NiZnSn₂ [P-3m1, no. 164], -0.5% equibiaxial strain in (11-20) by PET-OMat-S (machine-learned potential) → volume 19.6 Å³ per atom
ErScAuGa [F-43m] by PET-OMat-S (machine-learned potential) → volume 21.3 Å³ per atom
ordered PbSe₀.₅Te₀.₅ [R3m, no. 160] by DFT-PBE → volume 42.9 Å³ per atom
Mo₂Co₂NiSi₄ [P3m1, no. 156], +3% equibiaxial strain in (0001) by PET-MAD-S 1.6 (machine-learned potential) → volume 14.1 Å³ per atom
B2 MgY [Pm-3m] by optB88-vdW → volume 27.6 Å³ per atom; vs experiment: volume 27.20 Å³/atom (diffraction)
TiMoSTe₃ [P3m1, no. 156] by rev-vdW-DF2 → volume 24.5 Å³ per atom
HfTiNbN3 [I4mm] by DFT-PBEsol → volume 10.5 Å³ per atom
InGaAl2P4 [P-4m2] by GFN1-xTB (tight binding) → volume 22.7 Å³ per atom
14H-silicon carbide [P3m1, no. 156], +1% equibiaxial strain in (0001) by Tersoff (force field) → volume 10.3 Å³ per atom; vs experiment: unstrained SiC (P3m1): volume 10.35 Å³/atom (diffraction)
KLiO [P63/mmc] by MACE-MPA-0 (machine-learned potential) → volume 14.2 Å³ per atom
Mg₅ZnS₆ [C2/m, no. 12], [100] axis strained uniaxially by -2% by WC → volume 17.3 Å³ per atom
Hf3ZrSe8 [P-42m] by DFT-PBE → volume 24.0 Å³ per atom